With GGA-PBE, we obtain for the (001) surface plane of Ru2CsS2 (I4/mmm) (another cut) a specific surface energy of 0.46 J/m².
Calculations on PbRbF3 (Pnma) with DFT-LDA yield an enthalpy of formation of -2.63 eV per atom.
With r²SCAN, we obtain for CdMgK4O4 (C2) an atomic volume of 18.2 Å³/atom.
When TiSb2 (I4/mcm) is measured, the volume is 21.51 Å³/atom (293 K, diffraction). Calculations on TiSb2 (I4/mcm) with GGA-PBE yield an atomic volume of 21.9 Å³/atom.
With r2SCAN+rVV10, we obtain for PbS2 (R-3m) an enthalpy of formation of -0.08 eV per atom.
In experiments on MnB (Pnma), the saturation moment per atom is 0.96 μB (0 K). Calculations on FeB-type MnB (Pnma) with r²SCAN yield a largest atom-resolved magnetic moment of 2.15 μB, a magnetisation μ0M of 1.46 T, a magnitude of the spin polarisation P at the Fermi energy of 28 % and a lowest energy among non-FM spin configurations, referenced to FM of 114 meV per magnetic atom.
Calculations on the (101) surface plane of IrRe (Pmma) with r²SCAN yield a specific surface energy of 3.62 J/m².
When HfSrO3 (Pm-3m) is measured, the band gap is 6.1 eV (cubic perovskite). With an optimally tuned hybrid with spin-orbit coupling, we obtain for cubic HfSrO3 (Pm-3m) a calculated band gap of 6.14 eV.
With VASP (r2SCAN), we obtain for silicon containing 4×10¹³ aluminum atoms/cm³ and strained by +0.6% a binding energy Eb of 37.5 meV and an rms radius r_rms of 2.80 nm.
Calculations on cubic BiLi3 with HSE yield a calculated direct band gap of 1.63 eV.
With r²SCAN, we obtain for Zn3S2F2 (I-4m2) an enthalpy of formation of -1.64 eV per atom.
Calculations on Pb2MoO5 (C2/m) with r²SCAN yield a magnetization M of 0.00 μB per atom.